Simulation summary

[r²SCAN] AlB2-type HfB2: cell volume per atom = 10 Å³ per atom [measured: volume = 9.90 Å³/atom (diffraction)]
[GGA-PBEsol] CdZnGe2O6 (space group R3, No. 146): cell volume per atom = 11 Å³ per atom
[MACE-MPA-0 (machine-learned potential)] LiNiO2 (space group I41/amd, No. 141): cell volume per atom = 9 Å³ per atom
[WC] NaLiBa2Pd2H6 (space group P-3m1): cell volume per atom = 15 Å³ per atom
[r2SCAN+D3(BJ)] AlGaN2 (space group P-4m2, No. 115): cell volume per atom = 11 Å³ per atom
[Stillinger-Weber (force field)] ZnHgSTe (space group R3m): cell volume per atom = 27 Å³ per atom
[PET-OMAD-S (machine-learned potential)] Pb4CdTe5 (space group I4/m, No. 87): cell volume per atom = 32 Å³ per atom
[GGA-PBEsol] Zr2NbCN2 (space group Imm2): cell volume per atom = 12 Å³ per atom